compound & space group & experiment & method & result \\
\hline
Mn15Si26 (manganese silicide) & I-42d, No. 122 & - & r²SCAN+D3 & magnetization M 0.02 Bohr magnetons per atom \\
GdPd3 & Pm-3m & a = 4.08 Å (diffraction) & rVV10 & unit cell dimension a 4.177 angstrom \\
Ba3Dy2P4S16 & Pbcn, No. 60 & volume = 24.72 Å³/atom (293 K, diffraction) & GGA-PBE & volume per atom 25.9 Å3/atom \\
demicheleite-(I) (bismuth thioiodide) & - & band gap = 1.63 eV (band-edge photoluminescence peak at room temperature) & HSE & theoretical band gap E_g 2.61 eV \\
potassium triniobate & Cmcm, No. 63 & - & MS2 & ΔE_f -2.68 eV atom⁻¹ \\
cadmium telluromolybdate & P-421m, No. 113 & band gap = 3.59 eV (tetragonal) & LDA & theoretical E_g (direct) 3.09 eV \\
Co3Al2Si3O12 & Ia-3d, No. 230 & - & AM05 & Co spin moment 2.53 Bohr magnetons \\
h-yttrium manganate & P63cm, No. 185 & - & LDA & ΔE_f -2.90 eV atom⁻¹ \\
orthorhombic LuFeO3 & - & a = 5.547, b = 7.565, c = 5.213 Å (diffraction, on the paper's own axes) & HSEsol & unit cell dimension a 5.508 angstrom; lattice parameter b 7.503 angstrom; c 5.162 angstrom \\
RuO2 & Pa-3 & RuO2 (rutile, P42/mnm): band gap = 0 eV (metallic, no gap) & r²SCAN+D4 & theoretical band gap E_g 0.00 eV \\
LaAl intermetallic & Cmcm, No. 63 & - & vdW-DF2 & volume per atom 28.3 Å3/atom \\
Ag2MoI4O14 & C2/c, No. 15 & - & HSEsol & theoretical band gap E_g 3.29 eV \\